Simulation summary

## monoclinic Ge7Si [Cm]
r2SCAN+D3(BJ) results
atomic volume: 22 A^3/atom

## Ca2AuPd [P4/mmm]
DFT (r2SCAN) results
atomic volume: 23 A^3/atom

## rhombohedral NiMoO3 [R-3], (0001) in-plane biaxial strain of +1%
PET-OMat-S (machine-learned potential) results
remark: doubtful: it relaxed to a cell whose proportions differ from the given one's by over 8%
atomic volume: 11 A^3/atom

## rhombohedral Cd4SSe3 [R3m], (0001) in-plane biaxial strain of -2%
DFT (r2SCAN) results
atomic volume: 27 A^3/atom

## CaSn2S3 [I4/mmm], +0.5% uniaxial strain along [100]
PET-OMAD-S (machine-learned potential) results
atomic volume: 23 A^3/atom

## HgGa2Se4 [P-42m]
DFT (LDA) results
atomic volume: 25 A^3/atom

## rhombohedral HgMg3TeSe3 [R3m]
MS0 results
atomic volume: 29 A^3/atom

## tetragonal cobalt disilicide [P4/mmm]
OFR2 results
atomic volume: 12 A^3/atom
experiment: CoSi2 (Fm-3m): volume 12.87 Å³/atom (diffraction)

## tetragonal BaCa2Mg [P4/mmm]
HISS+SOC results
atomic volume: 44 A^3/atom

## tetragonal RuTaO4 [I4_1md]
DFT-PBEsol results
remark: doubtful
atomic volume: 11 A^3/atom

## BaGa [R-3m], -3% uniaxial strain along [11-20]
hybrid DFT (HSE06) results
atomic volume: 39 A^3/atom

## triclinic ZnInGaTeS3 [P1]
DFT-PBEsol results
atomic volume: 24 A^3/atom

## tetragonal cesium lead bromide [I4/mcm], (110) in-plane biaxial strain of +1.6%
DFT (LDA) results
atomic volume: 38 A^3/atom
experiment: unstrained CsPbBr3 (Pnma): volume 39.83 Å³/atom (diffraction)

## orthorhombic SrCaPt2Ge6 [Amm2]
HISS results
atomic volume: 20 A^3/atom

## hexagonal La2GaAl2Ge [P-6m2], (0001) in-plane biaxial strain of +1%
WC results
atomic volume: 24 A^3/atom

## cubic La6LuScO2 [Fm-3m], (001) in-plane biaxial strain of +1%
hybrid DFT (HSE06) results
atomic volume: 28 A^3/atom